1. Pt2NiZn (I4/mmm), spins alternating (110) planes: r2SCAN largest atomic spin magnetic moment 0.993 μB, E − E(FM start) 11.97 meV per Ni atom
2. cubic elemental iron (Fm-3m, cubic), +1% strain applied along the [111] axis: r2SCAN (remark: doubtful) largest atomic spin magnetic moment 2.940 μB, strain energy 0.983 meV per atom, uniaxial tensile stress (negative in compression) 1.989 GPa; vs measured: unstrained Fe (γ (fcc)): ordered moment 0.7 μB (for Fe, precipitates in fcc copper, 1.5-4.6 K, neutron diffraction)
3. Mn6Te5S (R3), +0.8% uniaxial strain along [11-20]: r²SCAN+rVV10 largest atomic spin magnetic moment 4.432 μB
4. CoPt4 (R-3m), spins parallel: PBEsol+SOC largest atomic spin magnetic moment 1.901 μB, largest absolute orbital contribution to an atom's magnetic moment 0.053 μB
5. monoclinic VCsAs2O7 (C2, monoclinic), +4.5% biaxial (010) strain at constant perpendicular cell length: HSE06 largest atomic spin magnetic moment 1.882 μB
6. orthorhombic VKHFBr2 (Pmmm, orthorhombic): HSE06 largest atomic spin magnetic moment 1.920 μB
7. cubic vanadium trifluoride (Pm-3m, cubic), ++−− spin pattern: HSE06 largest atomic spin magnetic moment 1.536 μB
8. VSe5 (Cmcm), spins ferromagnetic: HSE06+D3(BJ) largest atomic spin magnetic moment 1.374 μB
9. wolframite-type nickel(II) molybdate, external pressure of 10 GPa: PBEsol+U largest atomic spin magnetic moment 1.698 μB; vs measured: NiMoO4 (C2/m) at ambient pressure: ordered moment 1.45 μB (for Ni, 1.5 K, neutron powder diffraction)
10. Gd2CN2O2 (P-3m1): LDA+U largest atomic spin magnetic moment 6.829 μB
11. CdHgMn2S4 (I-42m): PBEsol largest atomic spin magnetic moment 4.145 μB
12. cubic C4H12Br4FeP (F-43m, cubic): HISS largest atomic spin magnetic moment 4.075 μB
13. orthorhombic VCaF5 (Immm, orthorhombic): r2SCAN (remark: not the ground state) largest atomic spin magnetic moment 1.866 μB
14. HTT NiLa2O4: HISS largest atomic spin magnetic moment 1.683 μB; vs measured: NiLa2O4 (P42/ncm): ordered moment 1.7 μB (for Ni, roughly)
15. cubic MnNaCsH6 (F-43m, cubic): LDA largest atomic spin magnetic moment 2.994 μB
16. triclinic CuS2C2O6F6 (P-1, triclinic), -0.5% strain applied along the [010] axis: LDA+U largest atomic spin magnetic moment 0.713 μB
17. cubic HgAgCr4Se8 (F-43m, cubic), parallel spins: r2SCAN largest atomic spin magnetic moment 2.928 μB
18. rhombohedral Pt2VS6 (R-3, rhombohedral), FM: HSE06 (remark: doubtful: the run may have ended in a false, metastable or unconverged electronic or spin state) largest atomic spin magnetic moment 1.659 μB
19. rhombohedral Mo6US8 (R-3, rhombohedral), +3% (10-10) biaxial strain: PBEsol+D3(BJ)-ATM (remark: doubtful: the result may have an error that comes from the set-up or the analysis) largest atomic spin magnetic moment 2.078 μB
20. trigonal V2MnBaK2O8 (P-3m1, trigonal): HSE06 largest atomic spin magnetic moment 4.544 μB
21. Ca2LaRuO6 (P-1): r²SCAN+rVV10 largest atomic spin magnetic moment 2.154 μB
22. rhombohedral MoVF6 (R-3, rhombohedral): PBEsol largest atomic spin magnetic moment 2.326 μB
23. In2VF6 (C2/m), spins alternating (010) planes: HSE06 largest atomic spin magnetic moment 1.009 μB
24. triclinic CrGe2F6 (P-1, triclinic): revPBE0 largest atomic spin magnetic moment 3.755 μB